Simulation summary

Formula, Space group, System, Method, Remark, Result, measured
Ru2CuAl6, C2/m, Immm order, r2SCAN meta-GGA, -, cell volume per atom 16.5 Å3/atom, -
F4La2Se2Sr, I4/mmm, -, PBEsol+D3, -, cell volume per atom 18.5 Å3/atom, -
BaLaN5Ti2, P4/mmm, on the lattice of BaLaTi2O5, DFT-LDA, -, "near-Fermi-level density of states (DOS, window half-width ≈ 0.2 eV) 0.622 states/eV per atom", -
PbSb2O6-type nickel(II) antimonate, -, at 6 GPa, DFT-LDA, -, magnetic moment 0.22 μ_B/atom, -
cubic O3SrV, -, -, DFT (PBEsol), doubtful, cell volume per atom 11.1 Å3/atom, volume = 11.33 Å³/atom (diffraction)
zinc telluride, P6422, -, r2SCAN meta-GGA, -, cell volume per atom 25.9 Å3/atom, ZnTe (F-43m): volume = 28.22 Å³/atom (diffraction)
Cl4H2Sn2, P21/c, -, r2SCAN+rVV10, -, E_f -0.68 eV atom⁻¹, -
Al6TiW2, C222, -, HSE06 hybrid DFT, -, "near-Fermi-level density of states (DOS, window half-width ≈ 0.2 eV) 0.483 states/eV per atom", -
AgCu2O4, Imma, -1.5% biaxial strain in the (010) plane, MS0, -, "near-Fermi-level density of states (DOS, window half-width ≈ 0.4 eV) 0.413 states/eV per atom", -
3R-indium(II) selenide, -, -1.2% biaxial strain in the (10-10) plane, TASK, -, calculated minimum direct band gap 1.561 eV, "unstrained InSe (rhombohedral, R3m): smallest direct gap = 1.35 eV"
Fe11Si, Cmmm, at 9 GPa, TM, doubtful: the result may owe much to the strain of another method's geometry, "near-Fermi-level density of states (DOS, window half-width ≈ 0.4 eV) 0.836 states/eV per atom; DOS spin polarization near EF 10.26 %; maximum site-projected spin moment 2.354 μ_B", -
cubic perovskite BaNbO3, -, at 3 GPa, PET-MAD-S 1.6 (machine-learned potential), -, cell volume per atom 13.6 Å3/atom, BaNbO3 (Pm-3m) at ambient pressure: volume = 13.18 Å³/atom (diffraction)